Relaxed structures from a DFT study of Be on Mo's site in MoSe2 (P63/mmc)

They can include metastable forms and reference structures, such as a clean host or a free molecule. Learned potentials proposed many of the starting structures, and made any amorphous part.

A periodic cell (BeMo17Se36), relaxed in r2SCAN+rVV10:
54
Lattice="9.916 0 0 4.958 8.5875 0 0 0 13.0926" pbc="T T T"
Se 1.767 0.861 1.463
Se 5.039 0.962 1.581
Se 3.217 3.838 1.569
Se 6.553 3.832 1.61
Se 8.26 6.627 1.573
Se 4.924 6.717 1.596
Se 11.536 6.711 1.594
Se 8.439 1.043 1.776
Se 9.842 3.73 1.767
Mo 3.272 1.851 3.135
Mo 4.877 4.784 3.247
Mo 6.657 7.612 3.231
Mo 9.889 7.642 3.248
Mo 6.544 1.985 3.316
Mo 8.136 4.793 3.32
Mo 11.496 4.834 3.252
Mo 13.17 7.633 3.25
Be 9.146 2.388 3.659
Se 1.535 0.94 4.733
Se 3.194 3.777 4.848
Se 4.861 0.968 4.9
Se 4.924 6.717 4.89
Se 8.235 6.709 4.938
Se 11.529 6.718 4.92
Se 8.156 0.964 5.022
Se 6.474 3.867 4.978
Se 9.849 3.941 5.031
Se 3.297 1.908 8.172
Se 6.601 1.911 8.169
Se 9.913 1.907 8.166
Se 4.943 4.772 8.174
Se 8.251 4.772 8.171
Se 11.566 4.773 8.171
Se 6.603 7.635 8.168
Se 9.91 7.636 8.172
Se 13.215 7.633 8.171
Mo 1.651 0.957 9.83
Mo 4.955 0.96 9.83
Mo 8.262 0.96 9.824
Mo 3.298 3.819 9.833
Mo 6.605 3.822 9.829
Mo 9.912 3.821 9.822
Mo 4.953 6.685 9.83
Mo 8.259 6.682 9.828
Mo 11.567 6.684 9.831
Se 3.299 1.905 11.491
Se 6.609 1.909 11.485
Se 9.91 1.91 11.482
Se 4.948 4.772 11.486
Se 8.259 4.767 11.484
Se 11.555 4.771 11.488
Se 6.605 7.632 11.483
Se 9.91 7.633 11.483
Se 13.214 7.64 11.488

A periodic cell (BeMo17Se36), relaxed in r2SCAN+rVV10 with forces of up to 0.20 eV/Å left:
54
Lattice="9.916 0 0 4.958 8.5875 0 0 0 13.0926" pbc="T T T"
Se 1.739 0.859 1.544
Se 5.007 0.928 1.538
Se 8.306 6.63 1.525
Se 4.958 6.674 1.549
Se 8.356 0.981 1.645
Se 3.236 3.803 1.578
Se 6.629 3.825 1.591
Se 11.554 6.665 1.566
Se 9.879 3.668 1.857
Mo 3.344 1.838 3.162
Mo 6.574 1.925 3.216
Mo 4.933 4.764 3.222
Mo 6.662 7.524 3.202
Mo 9.916 7.627 3.235
Mo 13.213 7.6 3.203
Mo 11.539 4.833 3.268
Mo 8.172 4.869 3.317
Be 9.945 2.124 4.026
Se 3.262 3.769 4.85
Se 1.685 0.918 4.859
Se 4.958 0.955 4.878
Se 8.268 0.979 4.882
Se 6.562 3.808 4.914
Se 4.957 6.688 4.866
Se 11.586 6.726 4.907
Se 8.26 6.743 4.966
Se 9.876 4.027 5.079
Se 3.307 1.904 8.162
Se 6.609 1.904 8.16
Se 9.917 1.902 8.154
Se 4.952 4.766 8.162
Se 8.255 4.768 8.162
Se 11.576 4.769 8.162
Se 6.607 7.629 8.162
Se 9.917 7.633 8.163
Se 13.221 7.631 8.159
Mo 1.657 0.953 9.818
Mo 4.961 0.956 9.822
Mo 8.268 0.955 9.816
Mo 3.306 3.814 9.823
Mo 6.612 3.815 9.82
Mo 9.92 3.816 9.809
Mo 4.958 6.679 9.819
Mo 8.264 6.678 9.819
Mo 11.575 6.678 9.82
Se 3.302 1.901 11.48
Se 6.614 1.903 11.477
Se 9.917 1.907 11.472
Se 4.955 4.765 11.475
Se 8.267 4.761 11.472
Se 11.561 4.764 11.478
Se 6.609 7.629 11.474
Se 9.918 7.628 11.473
Se 13.22 7.633 11.477

A periodic cell (BeMo17Se36), relaxed in r2SCAN+rVV10 with forces of up to 0.22 eV/Å left:
54
Lattice="9.916 0 0 4.958 8.5875 0 0 0 13.0926" pbc="T T T"
Se 1.733 0.849 1.524
Se 4.957 0.91 1.52
Se 8.224 0.915 1.518
Se 8.305 6.605 1.523
Se 4.952 6.661 1.528
Se 3.213 3.797 1.597
Se 6.625 3.83 1.583
Se 11.517 6.622 1.553
Se 9.877 3.572 1.926
Mo 3.341 1.832 3.178
Mo 6.552 1.903 3.167
Mo 4.925 4.759 3.213
Mo 6.652 7.529 3.176
Mo 9.906 7.617 3.229
Mo 13.189 7.593 3.156
Mo 11.547 4.84 3.309
Mo 8.166 4.865 3.328
Be 10.022 2.242 3.885
Se 1.669 0.938 4.84
Se 8.331 1.021 4.76
Se 4.946 6.702 4.835
Se 4.973 0.946 4.874
Se 3.273 3.773 4.872
Se 6.559 3.787 4.897
Se 11.592 6.755 4.91
Se 8.237 6.752 4.962
Se 9.873 4.048 5.107
Se 3.303 1.905 8.149
Se 6.607 1.904 8.149
Se 9.913 1.904 8.145
Se 4.95 4.769 8.149
Se 13.218 7.635 8.148
Se 8.25 4.771 8.152
Se 11.573 4.772 8.15
Se 6.604 7.633 8.151
Se 9.914 7.635 8.152
Mo 1.653 0.955 9.808
Mo 4.958 0.958 9.81
Mo 8.264 0.957 9.808
Mo 3.303 3.817 9.809
Mo 6.608 3.817 9.808
Mo 9.916 3.818 9.797
Mo 4.955 6.681 9.806
Mo 8.261 6.68 9.808
Mo 11.572 6.68 9.808
Se 3.3 1.906 11.467
Se 6.609 1.907 11.467
Se 9.914 1.91 11.463
Se 4.952 4.767 11.463
Se 8.264 4.763 11.461
Se 11.559 4.766 11.465
Se 6.606 7.63 11.463
Se 9.915 7.63 11.461
Se 13.217 7.632 11.466

A periodic cell (BeMo17Se36, charge -1, atomic moments summing to 2.6 μB), relaxed in r2SCAN+rVV10 with forces of up to 0.24 eV/Å left:
54
Lattice="9.916 0 0 4.958 8.5875 0 0 0 13.0926" pbc="T T T"
Se 8.141 0.918 1.528
Se 1.623 0.918 1.601
Se 4.894 0.944 1.564
Se 3.194 3.827 1.639
Se 6.582 3.848 1.633
Se 8.242 6.64 1.597
Se 11.468 6.635 1.597
Se 4.907 6.687 1.578
Se 9.832 3.559 1.941
Mo 3.291 1.886 3.241
Mo 6.496 1.899 3.214
Mo 6.589 7.618 3.222
Mo 13.127 7.625 3.191
Mo 4.886 4.787 3.258
Mo 11.502 4.838 3.347
Mo 9.858 7.651 3.265
Mo 8.194 4.857 3.352
Be 9.955 2.221 3.89
Se 8.275 1.037 4.793
Se 1.598 0.984 4.901
Se 4.917 0.968 4.923
Se 3.255 3.812 4.923
Se 6.535 3.808 4.915
Se 4.892 6.73 4.87
Se 11.542 6.775 4.94
Se 8.19 6.769 4.961
Se 9.845 4.029 5.141
Se 3.308 1.907 8.189
Se 6.612 1.905 8.187
Se 9.916 1.905 8.185
Se 4.958 4.771 8.192
Se 8.256 4.772 8.193
Se 11.576 4.772 8.19
Se 6.608 7.633 8.19
Se 9.918 7.633 8.193
Se 13.224 7.635 8.189
Mo 1.657 0.956 9.847
Mo 8.267 0.956 9.85
Mo 6.614 3.816 9.85
Mo 9.92 3.819 9.84
Mo 8.264 6.681 9.85
Mo 11.576 6.681 9.85
Mo 4.963 0.959 9.851
Mo 3.308 3.817 9.851
Mo 4.962 6.683 9.851
Se 3.302 1.905 11.51
Se 6.614 1.907 11.51
Se 9.919 1.909 11.504
Se 4.958 4.768 11.507
Se 8.269 4.765 11.506
Se 11.564 4.766 11.507
Se 6.613 7.636 11.51
Se 9.917 7.63 11.505
Se 13.221 7.635 11.511

A periodic cell (BeMo37Se76, charge +1, atomic moments summing to 0.9 μB), relaxed in r2SCAN+rVV10:
114
Lattice="-11.5687 -8.5875 0 -13.2214 5.725 0 -6.6107 0 -13.0926" pbc="T T T"
Se -8.464 0.852 -11.698
Se -9.962 -1.95 -11.478
Se -11.628 0.959 -11.469
Se -19.793 3.812 -11.471
Se -16.521 -7.646 -11.396
Se -24.775 -4.738 -11.421
Se -21.441 -4.721 -11.422
Se -26.448 -1.894 -11.393
Se -23.134 -1.891 -11.416
Se -19.815 -1.856 -11.405
Se -16.525 -1.881 -11.381
Se -13.241 -1.921 -11.414
Se -24.823 0.956 -11.415
Se -21.491 0.968 -11.433
Se -18.167 0.976 -11.415
Se -14.869 0.976 -11.417
Se -16.49 3.821 -11.424
Se -14.936 -4.779 -11.314
Se -18.19 -4.727 -11.334
Be -18.424 -6.838 -10.588
Mo -8.275 -0.988 -9.881
Mo -9.945 1.906 -9.857
Mo -23.114 -3.802 -9.757
Mo -21.488 -0.921 -9.756
Mo -11.564 -0.94 -9.791
Mo -23.148 1.917 -9.774
Mo -19.838 1.936 -9.775
Mo -13.207 1.937 -9.768
Mo -18.148 4.729 -9.759
Mo -14.842 -6.718 -9.665
Mo -26.425 -3.806 -9.744
Mo -13.23 -3.811 -9.726
Mo -19.824 -3.701 -9.694
Mo -24.777 -0.937 -9.746
Mo -18.174 -0.905 -9.733
Mo -14.855 -0.917 -9.745
Mo -16.512 1.93 -9.75
Mo -16.542 -3.717 -9.648
Se -7.956 1.139 -8.526
Se -16.48 -7.629 -8.097
Se -21.443 -4.794 -8.115
Se -11.554 -4.752 -8.086
Se -26.377 -1.917 -8.06
Se -23.119 -1.896 -8.092
Se -13.195 -1.88 -8.095
Se -9.883 -1.863 -8.147
Se -6.63 -1.86 -8.136
Se -19.847 -1.804 -8.057
Se -21.491 0.996 -8.106
Se -18.187 1.013 -8.091
Se -14.844 0.99 -8.093
Se -11.519 0.97 -8.142
Se -16.503 3.818 -8.074
Se -13.19 3.829 -8.093
Se -14.882 -4.756 -8.04
Se -18.18 -4.58 -8.012
Se -16.5 -1.792 -8.047
Se -18.185 -6.678 -4.897
Se -14.876 -6.682 -4.903
Se -11.569 -6.678 -4.893
Se -23.132 -3.816 -4.899
Se -19.832 -3.813 -4.895
Se -16.531 -3.811 -4.898
Se -13.217 -3.815 -4.896
Se -9.916 -3.814 -4.893
Se -21.486 -0.952 -4.892
Se -18.18 -0.953 -4.89
Se -14.873 -0.956 -4.893
Se -11.564 -0.954 -4.895
Se -4.963 -0.953 -4.9
Se -8.264 -0.948 -4.895
Se -19.835 1.91 -4.893
Se -16.529 1.904 -4.896
Se -13.217 1.903 -4.899
Se -9.91 1.904 -4.898
Se -14.875 4.771 -4.899
Mo -13.224 -7.634 -3.24
Mo -21.483 -4.772 -3.24
Mo -18.179 -4.768 -3.239
Mo -14.874 -4.767 -3.247
Mo -11.567 -4.77 -3.235
Mo -8.265 -4.769 -3.235
Mo -23.137 -1.908 -3.236
Mo -19.833 -1.906 -3.235
Mo -16.526 -1.907 -3.235
Mo -13.218 -1.907 -3.238
Mo -9.913 -1.907 -3.235
Mo -6.612 -1.907 -3.237
Mo -18.181 0.956 -3.235
Mo -14.873 0.954 -3.239
Mo -11.565 0.954 -3.238
Mo -8.262 0.956 -3.232
Mo -4.961 0.956 -3.244
Mo -16.529 3.816 -3.244
Mo -13.217 3.814 -3.247
Se -14.882 -6.672 -1.592
Se -11.572 -6.681 -1.577
Se -23.138 -3.82 -1.581
Se -19.833 -3.817 -1.578
Se -16.524 -3.818 -1.58
Se -13.223 -3.817 -1.579
Se -9.917 -3.816 -1.573
Se -6.614 -3.816 -1.575
Se -21.488 -0.953 -1.574
Se -18.181 -0.953 -1.574
Se -14.872 -0.954 -1.577
Se -11.568 -0.954 -1.577
Se -8.263 -0.954 -1.574
Se -4.958 -0.952 -1.583
Se -16.527 1.909 -1.581
Se -13.22 1.909 -1.583
Se -9.917 1.91 -1.577
Se -6.609 1.912 -1.58
Se -14.872 4.761 -1.591

A periodic cell (BeMo17Se36, charge +1, atomic moments summing to 0.8 μB), relaxed in r2SCAN+rVV10 with forces of up to 0.18 eV/Å left:
54
Lattice="9.916 0 0 4.958 8.5875 0 0 0 13.0926" pbc="T T T"
Se 1.751 0.875 1.555
Se 3.297 3.809 1.629
Se 9.909 3.952 1.56
Se 8.296 6.706 1.563
Se 11.618 6.768 1.643
Se 5.065 0.963 1.655
Se 6.631 3.779 1.679
Se 4.944 6.667 1.652
Se 8.535 1.091 1.952
Be 10.328 2.176 3
Mo 3.327 1.855 3.25
Mo 4.945 4.744 3.314
Mo 11.544 4.84 3.255
Mo 8.22 4.868 3.279
Mo 6.649 7.535 3.269
Mo 9.919 7.644 3.298
Mo 6.59 1.911 3.426
Mo 13.238 7.588 3.383
Se 1.516 0.952 4.798
Se 9.875 3.767 4.814
Se 3.234 3.78 4.908
Se 4.88 0.941 4.989
Se 6.626 3.853 4.993
Se 4.985 6.65 4.985
Se 8.271 6.698 4.994
Se 11.537 6.657 4.986
Se 8.172 0.9 5.108
Se 3.305 1.909 8.141
Se 6.619 1.904 8.139
Se 9.923 1.913 8.145
Se 4.956 4.769 8.144
Se 8.274 4.771 8.142
Se 11.57 4.77 8.14
Se 6.614 7.639 8.146
Se 9.921 7.637 8.146
Se 13.228 7.638 8.142
Mo 1.66 0.963 9.801
Mo 4.969 0.963 9.793
Mo 8.274 0.96 9.795
Mo 3.31 3.82 9.797
Mo 6.621 3.821 9.79
Mo 9.926 3.824 9.801
Mo 4.966 6.685 9.797
Mo 8.271 6.685 9.795
Mo 11.581 6.685 9.794
Se 9.925 7.638 11.45
Se 3.313 1.91 11.457
Se 6.618 1.911 11.453
Se 9.918 1.911 11.459
Se 4.962 4.77 11.451
Se 8.262 4.774 11.451
Se 11.575 4.777 11.455
Se 6.613 7.633 11.453
Se 13.226 7.638 11.456

A periodic cell (BeMo37Se76, charge -3, atomic moments summing to 0.9 μB), relaxed in r2SCAN+rVV10:
114
Lattice="-11.5687 -8.5875 0 -13.2214 5.725 0 -6.6107 0 -13.0926" pbc="T T T"
Se -16.423 -7.683 -11.537
Se -24.749 -4.77 -11.485
Se -21.474 -4.782 -11.46
Se -14.916 -4.771 -11.516
Se -18.193 -4.62 -11.528
Se -26.363 -1.928 -11.536
Se -23.108 -1.884 -11.487
Se -13.211 -1.883 -11.487
Se -19.844 -1.823 -11.513
Se -16.519 -1.801 -11.536
Se -9.888 -1.842 -11.455
Se -24.792 0.979 -11.5
Se -21.495 1.011 -11.484
Se -18.176 1.015 -11.489
Se -14.838 0.979 -11.497
Se -11.504 0.975 -11.453
Se -16.478 3.804 -11.519
Se -19.858 3.868 -11.464
Se -19.496 -7.418 -11.072
Mo -14.803 -6.739 -9.91
Mo -13.241 -3.809 -9.858
Mo -19.884 -3.704 -9.855
Mo -16.562 -3.69 -9.907
Mo -18.124 4.704 -9.861
Mo -26.41 -3.813 -9.845
Mo -23.121 -3.79 -9.821
Mo -24.776 -0.936 -9.844
Mo -21.477 -0.889 -9.829
Mo -18.172 -0.898 -9.846
Mo -14.869 -0.92 -9.839
Mo -11.568 -0.937 -9.803
Mo -23.162 1.943 -9.823
Mo -19.833 1.948 -9.824
Mo -16.486 1.927 -9.835
Mo -13.201 1.911 -9.82
Mo -8.27 -0.982 -9.733
Mo -9.956 1.953 -9.729
Be -18.428 -6.791 -9.157
Se -16.547 -7.631 -8.276
Se -14.952 -4.796 -8.27
Se -18.205 -4.749 -8.269
Se -11.601 -4.755 -8.184
Se -26.426 -1.905 -8.187
Se -23.126 -1.869 -8.175
Se -16.534 -1.865 -8.182
Se -13.242 -1.919 -8.178
Se -19.825 -1.839 -8.17
Se -21.494 1.002 -8.167
Se -18.165 0.995 -8.18
Se -14.859 0.972 -8.167
Se -19.784 3.833 -8.152
Se -16.488 3.825 -8.171
Se -13.202 3.833 -8.171
Se -21.47 -4.7 -8.147
Se -9.949 -1.921 -8.125
Se -11.605 0.96 -8.121
Se -8.398 0.894 -7.933
Se -18.176 -6.681 -4.935
Se -14.874 -6.681 -4.936
Se -11.565 -6.678 -4.928
Se -23.137 -3.816 -4.927
Se -19.832 -3.818 -4.932
Se -16.526 -3.821 -4.937
Se -13.223 -3.82 -4.93
Se -9.916 -3.818 -4.926
Se -21.485 -0.956 -4.928
Se -18.179 -0.955 -4.933
Se -14.871 -0.955 -4.931
Se -11.568 -0.956 -4.928
Se -8.261 -0.961 -4.927
Se -4.955 -0.953 -4.933
Se -19.832 1.907 -4.93
Se -16.525 1.91 -4.93
Se -13.22 1.911 -4.926
Se -9.918 1.914 -4.925
Se -14.871 4.771 -4.93
Mo -13.219 -7.632 -3.272
Mo -21.486 -4.767 -3.263
Mo -18.176 -4.771 -3.272
Mo -14.873 -4.774 -3.27
Mo -11.569 -4.77 -3.265
Mo -8.262 -4.773 -3.267
Mo -23.134 -1.909 -3.263
Mo -19.831 -1.908 -3.269
Mo -16.525 -1.911 -3.273
Mo -13.221 -1.912 -3.267
Mo -9.915 -1.91 -3.265
Mo -6.606 -1.909 -3.267
Mo -18.177 0.954 -3.27
Mo -14.873 0.955 -3.269
Mo -11.569 0.954 -3.266
Mo -8.261 0.954 -3.273
Mo -4.953 0.954 -3.27
Mo -16.524 3.819 -3.268
Mo -13.22 3.82 -3.265
Se -14.868 -6.682 -1.605
Se -11.568 -6.679 -1.601
Se -23.138 -3.814 -1.598
Se -19.828 -3.817 -1.608
Se -16.525 -3.818 -1.609
Se -13.222 -3.82 -1.602
Se -9.917 -3.818 -1.601
Se -6.609 -3.819 -1.607
Se -21.483 -0.958 -1.6
Se -18.175 -0.954 -1.612
Se -14.875 -0.955 -1.61
Se -11.569 -0.956 -1.606
Se -8.259 -0.954 -1.609
Se -4.955 -0.953 -1.606
Se -16.525 1.911 -1.608
Se -13.221 1.909 -1.604
Se -9.913 1.907 -1.608
Se -6.607 1.908 -1.611
Se -14.873 4.779 -1.603

A periodic cell (BeMo17Se36, charge +2), relaxed in HSE06:
54
Lattice="9.916 0 0 4.958 8.5875 0 0 0 13.0926" pbc="T T T"
Se 8.044 0.813 1.405
Se 1.679 0.861 1.693
Se 4.903 0.938 1.684
Se 6.622 3.846 1.698
Se 4.976 6.64 1.669
Se 11.508 6.613 1.689
Se 8.299 6.658 1.666
Se 3.225 3.779 1.793
Se 9.869 3.8 1.81
Be 9.69 1.67 2.478
Mo 13.201 7.599 3.241
Mo 6.595 1.91 3.26
Mo 4.95 4.756 3.343
Mo 6.667 7.535 3.34
Mo 9.916 7.638 3.35
Mo 3.34 1.839 3.414
Mo 11.539 4.828 3.443
Mo 8.213 4.885 3.421
Se 8.594 1.137 4.56
Se 1.699 0.937 4.933
Se 4.939 6.708 4.943
Se 5.063 0.961 4.972
Se 3.297 3.812 5.014
Se 6.624 3.78 4.978
Se 11.623 6.788 4.987
Se 9.88 3.997 5.056
Se 8.267 6.75 5.071
Se 3.306 1.905 8.14
Se 6.621 1.903 8.143
Se 9.918 1.908 8.149
Se 4.962 4.776 8.139
Se 8.275 4.773 8.139
Se 11.563 4.772 8.138
Se 6.615 7.643 8.141
Se 9.922 7.639 8.145
Se 13.226 7.645 8.14
Mo 1.661 0.962 9.774
Mo 4.968 0.965 9.769
Mo 8.275 0.961 9.779
Mo 3.313 3.824 9.76
Mo 6.622 3.826 9.758
Mo 9.926 3.826 9.77
Mo 4.968 6.69 9.763
Mo 8.272 6.688 9.763
Mo 11.58 6.687 9.764
Se 3.31 1.916 11.405
Se 6.611 1.922 11.402
Se 9.922 1.914 11.413
Se 4.961 4.773 11.396
Se 8.265 4.776 11.402
Se 11.577 4.774 11.403
Se 6.616 7.634 11.404
Se 9.921 7.636 11.402
Se 13.228 7.628 11.401

A periodic cell (BeMo17Se36, charge +1, net moment 1 μB), relaxed in HSE06:
54
Lattice="9.916 0 0 4.958 8.5875 0 0 0 13.0926" pbc="T T T"
Se 1.76 0.861 1.539
Se 3.29 3.809 1.534
Se 8.301 6.691 1.489
Se 5.078 0.953 1.583
Se 6.63 3.783 1.601
Se 9.896 3.949 1.557
Se 4.938 6.71 1.597
Se 11.626 6.782 1.582
Se 8.623 1.16 2.018
Mo 3.334 1.841 3.119
Mo 11.527 4.829 3.124
Mo 4.94 4.76 3.211
Mo 8.206 4.875 3.197
Mo 6.682 7.531 3.18
Mo 9.915 7.632 3.21
Mo 6.588 1.912 3.32
Mo 13.213 7.61 3.316
Be 9.635 1.766 4.055
Se 1.635 0.895 4.788
Se 3.22 3.766 4.757
Se 9.857 3.846 4.808
Se 4.883 0.938 4.866
Se 6.593 3.852 4.883
Se 11.519 6.625 4.869
Se 4.983 6.651 4.874
Se 8.279 6.696 4.897
Se 8.049 0.827 5.154
Se 3.312 1.913 8.196
Se 6.61 1.918 8.197
Se 9.924 1.912 8.187
Se 4.96 4.772 8.2
Se 8.267 4.776 8.194
Se 11.577 4.772 8.194
Se 6.616 7.633 8.196
Se 9.922 7.638 8.197
Se 13.231 7.627 8.197
Mo 1.662 0.961 9.828
Mo 4.968 0.964 9.832
Mo 8.274 0.962 9.821
Mo 3.313 3.822 9.837
Mo 6.621 3.825 9.834
Mo 9.926 3.823 9.826
Mo 4.969 6.685 9.836
Mo 8.273 6.686 9.832
Mo 11.581 6.685 9.831
Se 3.307 1.906 11.467
Se 6.622 1.909 11.463
Se 9.919 1.911 11.458
Se 4.963 4.773 11.467
Se 8.273 4.772 11.462
Se 11.568 4.774 11.466
Se 6.617 7.64 11.464
Se 9.925 7.638 11.462
Se 13.225 7.644 11.463

A periodic cell (BeMo17Se36), relaxed in HSE06:
54
Lattice="9.916 0 0 4.958 8.5875 0 0 0 13.0926" pbc="T T T"
Se 3.276 3.803 1.546
Se 8.293 6.694 1.49
Se 1.767 0.846 1.555
Se 5.083 0.952 1.596
Se 6.629 3.781 1.606
Se 9.88 3.97 1.568
Se 4.934 6.706 1.603
Se 11.627 6.786 1.596
Se 8.647 1.173 2.04
Mo 3.337 1.824 3.125
Mo 11.512 4.837 3.13
Mo 4.939 4.756 3.213
Mo 8.176 4.897 3.213
Mo 6.676 7.494 3.204
Mo 9.907 7.629 3.218
Mo 6.596 1.929 3.322
Mo 13.233 7.604 3.322
Be 9.661 1.785 4.056
Se 1.647 0.884 4.793
Se 3.208 3.759 4.752
Se 9.854 3.861 4.811
Se 4.896 0.942 4.865
Se 6.582 3.846 4.887
Se 4.971 6.638 4.884
Se 11.527 6.631 4.866
Se 8.28 6.697 4.926
Se 8.074 0.837 5.145
Se 3.31 1.913 8.186
Se 6.61 1.918 8.189
Se 9.925 1.912 8.179
Se 4.958 4.771 8.191
Se 8.266 4.775 8.187
Se 11.577 4.772 8.186
Se 6.615 7.634 8.188
Se 9.923 7.638 8.188
Se 13.23 7.628 8.189
Mo 1.662 0.96 9.821
Mo 4.966 0.963 9.824
Mo 8.274 0.962 9.813
Mo 3.311 3.821 9.828
Mo 6.618 3.825 9.826
Mo 9.925 3.823 9.819
Mo 4.967 6.684 9.826
Mo 8.272 6.686 9.823
Mo 11.58 6.684 9.824
Se 3.309 1.906 11.463
Se 6.622 1.908 11.457
Se 9.92 1.91 11.454
Se 4.961 4.772 11.46
Se 8.271 4.771 11.455
Se 11.569 4.774 11.461
Se 6.615 7.638 11.457
Se 9.926 7.638 11.456
Se 13.227 7.643 11.457

A periodic cell (BeMo17Se36, charge -1, net moment 3 μB), relaxed in HSE06:
54
Lattice="9.916 0 0 4.958 8.5875 0 0 0 13.0926" pbc="T T T"
Se 1.734 0.899 1.55
Se 9.911 3.925 1.547
Se 8.297 6.7 1.544
Se 5.049 0.95 1.583
Se 3.295 3.811 1.568
Se 6.626 3.779 1.624
Se 4.931 6.706 1.626
Se 11.61 6.763 1.583
Se 8.593 1.142 2.014
Mo 3.346 1.861 3.166
Mo 4.945 4.759 3.224
Mo 8.257 4.839 3.193
Mo 11.55 4.828 3.166
Mo 6.666 7.59 3.192
Mo 9.923 7.637 3.224
Mo 6.562 1.887 3.326
Mo 13.176 7.597 3.329
Be 9.63 1.754 3.985
Se 1.615 0.931 4.797
Se 3.25 3.784 4.794
Se 9.88 3.803 4.804
Se 4.887 0.934 4.895
Se 6.617 3.849 4.867
Se 11.514 6.626 4.897
Se 4.99 6.665 4.866
Se 8.272 6.686 4.869
Se 8.069 0.837 5.142
Se 3.31 1.913 8.183
Se 6.611 1.917 8.185
Se 9.925 1.914 8.179
Se 4.962 4.773 8.186
Se 8.269 4.776 8.184
Se 11.574 4.772 8.183
Se 6.616 7.636 8.184
Se 9.921 7.637 8.186
Se 13.23 7.63 8.185
Mo 1.662 0.961 9.82
Mo 4.966 0.964 9.822
Mo 8.274 0.962 9.811
Mo 3.313 3.822 9.823
Mo 6.62 3.825 9.823
Mo 9.925 3.824 9.82
Mo 4.969 6.685 9.824
Mo 8.271 6.686 9.822
Mo 11.579 6.684 9.821
Se 3.309 1.909 11.461
Se 6.623 1.909 11.456
Se 9.919 1.91 11.455
Se 4.965 4.773 11.46
Se 8.271 4.772 11.459
Se 11.572 4.774 11.46
Se 6.616 7.639 11.46
Se 9.924 7.637 11.456
Se 13.228 7.643 11.456

A periodic cell (BeMo17Se36, charge -2, net moment 2 μB), relaxed in HSE06 with forces of up to 0.12 eV/Å left:
54
Lattice="9.916 0 0 4.958 8.5875 0 0 0 13.0926" pbc="T T T"
Se 1.768 0.912 1.514
Se 9.91 3.943 1.536
Se 8.311 6.705 1.523
Se 5.072 0.972 1.558
Se 3.28 3.834 1.558
Se 6.616 3.811 1.6
Se 4.937 6.737 1.608
Se 11.615 6.794 1.563
Se 8.605 1.179 1.995
Mo 3.375 1.864 3.143
Mo 11.535 4.875 3.147
Mo 4.942 4.791 3.203
Mo 8.212 4.867 3.191
Mo 6.69 7.598 3.171
Mo 9.929 7.659 3.207
Mo 6.571 1.947 3.307
Mo 13.19 7.63 3.304
Be 9.657 1.802 3.921
Se 1.629 0.961 4.751
Se 3.236 3.804 4.762
Se 9.878 3.833 4.783
Se 4.992 6.696 4.84
Se 4.913 0.961 4.883
Se 6.595 3.883 4.86
Se 8.279 6.714 4.864
Se 11.528 6.663 4.877
Se 8.102 0.886 5.105
Se 3.306 1.911 8.14
Se 6.61 1.917 8.142
Se 9.923 1.914 8.137
Se 4.957 4.773 8.143
Se 8.267 4.774 8.141
Se 11.57 4.772 8.14
Se 6.614 7.637 8.142
Se 9.918 7.638 8.144
Se 13.227 7.632 8.14
Mo 1.66 0.96 9.781
Mo 4.963 0.964 9.781
Mo 8.272 0.961 9.771
Mo 3.309 3.821 9.781
Mo 6.617 3.825 9.781
Mo 9.922 3.825 9.781
Mo 4.965 6.685 9.781
Mo 8.268 6.684 9.782
Mo 11.577 6.684 9.78
Se 3.307 1.909 11.424
Se 6.621 1.91 11.416
Se 9.917 1.91 11.418
Se 4.96 4.773 11.42
Se 8.267 4.771 11.421
Se 11.569 4.774 11.422
Se 6.613 7.638 11.422
Se 9.922 7.637 11.416
Se 13.225 7.642 11.416

A periodic cell (BeMo17Se36, charge -3, net moment 1 μB), relaxed in HSE06 with forces of up to 0.12 eV/Å left:
54
Lattice="9.916 0 0 4.958 8.5875 0 0 0 13.0926" pbc="T T T"
Se 8.202 0.908 1.547
Se 4.942 0.937 1.64
Se 6.588 3.838 1.619
Se 9.928 3.889 1.561
Se 11.56 6.685 1.568
Se 3.298 3.758 1.708
Se 5.022 6.725 1.726
Se 8.276 6.719 1.654
Se 1.503 1.038 1.967
Be 9.496 2.148 2.927
Mo 6.583 1.92 3.236
Mo 8.248 4.776 3.235
Mo 4.967 4.766 3.297
Mo 11.587 4.872 3.263
Mo 9.968 7.609 3.295
Mo 13.131 7.562 3.259
Mo 3.409 1.849 3.386
Mo 6.746 7.591 3.4
Se 8.435 0.976 4.714
Se 9.967 3.656 4.731
Se 3.29 3.822 4.926
Se 6.644 3.806 4.897
Se 4.96 6.693 4.918
Se 5.086 0.924 4.967
Se 8.379 6.576 4.953
Se 11.582 6.676 4.98
Se 1.842 0.837 5.107
Se 3.315 1.904 8.18
Se 6.624 1.904 8.186
Se 9.923 1.907 8.182
Se 4.966 4.768 8.184
Se 8.274 4.761 8.185
Se 11.573 4.764 8.183
Se 6.619 7.627 8.178
Se 9.925 7.632 8.187
Se 13.23 7.636 8.184
Mo 1.667 0.951 9.817
Mo 4.97 0.957 9.827
Mo 8.276 0.955 9.83
Mo 3.314 3.814 9.826
Mo 6.622 3.815 9.826
Mo 9.927 3.817 9.831
Mo 4.97 6.68 9.826
Mo 8.272 6.677 9.823
Mo 11.583 6.676 9.826
Se 3.307 1.9 11.469
Se 6.621 1.904 11.471
Se 9.93 1.902 11.469
Se 4.963 4.767 11.466
Se 8.27 4.768 11.469
Se 11.578 4.766 11.468
Se 6.62 7.635 11.466
Se 9.924 7.628 11.463
Se 13.231 7.631 11.467
